DFT results

1. YAlO3 (R-3c), (11-20) surface, 7.9 Å film: LDA calculated Eg^dir 3.978 eV
2. (11-20) ordered PbS0.5Se0.5 surface (R-3m, No. 166), 4.2 Å film: LDA E_vac − E_CBM 3.34 eV
3. stishovite (SiO2), substitutional germanium impurity at the silicon site, 1 in 8: HSE06@PBE calculated largest gap near EF 6.681 eV, calculated E_LUMO − E_HOMO 6.681 eV [observed: undoped SiO2 (P42/mnm): optical gap 8.75 eV (single crystal, 290 K, optical absorption threshold)]
4. SnP (I4mm, No. 107): PET-OMAD-S (machine-learned potential) ΔEf -0.07 eV atom⁻¹
5. Ba3Al2Si2 (Immm), (010) surface, 12.8 Å film: vdW-DF-cx work function 1.90 eV
6. (001) BiSb surface (P2/c, No. 13), 6.4 Å film: PBEsol mean nearest-neighbour (NN) spacing 2.907 Å, slab thickness between the outermost nuclei 2.968 Å, shortest interatomic contact 2.833 Å
7. BAs (P6_3/mmc, No. 194), sheet, 1 layer: HSE06 ionization potential 5.20 eV
8. (100) FeB-type TiSi surface, 6.5 Å film: LDA (remark: doubtful) near-Fermi-level density of states (DOS, window half-width ≈ 0.2 eV) 0.628 states/eV per atom